1. black phosphorus (P), -2.25% uniaxial strain along [100]: LDA (remark: without LO-TO splitting) top optical phonon 472 cm⁻¹ [expt.: unstrained P (orthorhombic A17 black phosphorus, Cmce): highest zone-centre phonon = 467 cm⁻¹ (Raman)]
2. B2AsP (space group P3m1), 4 + 4 superlattice: DD-RSH-CAM calculated band gap 1.4 eV
3. Y2ScInN4 (space group Cmmm), -3% uniaxial strain along [010]: PBEsol volume 13 Å³ per atom
4. trigonal LuHfSbO6 (space group P312, trigonal): SevenNet-0+D3(BJ) (machine-learned potential) bulk modulus 150 GPa
5. monoclinic TiZr2S2Se4 (space group C2/m, monoclinic): BEEF-vdW energy of formation -1.3 eV per atom
6. monoclinic CaSiGeO5 (space group C2/c, monoclinic): r2SCAN mean distance from Ge to its 4 nearest neighbours 1.870 Å, mean distance from Si to its 4 nearest neighbours 1.635 Å
7. AgZn3InSe5 (space group P1), on the lattice of AgZn3InS5: PBEsol lowest optical phonon at the zone centre (negative if imaginary) 13.57 cm⁻¹
8. PdAuAgCu (space group I-4m2): LDA (VWN) density of states within about 0.2 eV of the Fermi level 0.299 states/eV per atom, mean Fermi velocity 9.092 10⁵ m/s
9. half-Heusler ZrPtSn, +1.5% uniaxial strain along [001]: HSE06 volume 22 Å³ per atom
10. trigonal In2GaAlP4 (space group P3m1, trigonal), at 8 GPa: GFN1-xTB (tight binding) lowest optical phonon at the zone centre (negative if imaginary) 22.74 cm⁻¹
11. hexagonal AuCuAl2O4 (space group P-6m2, hexagonal): SCAN0 calculated band gap 3.2 eV
12. orthorhombic LaAgSi2 (space group Cmcm, orthorhombic): PBEsol (remark: without LO-TO splitting) top optical phonon 436 cm⁻¹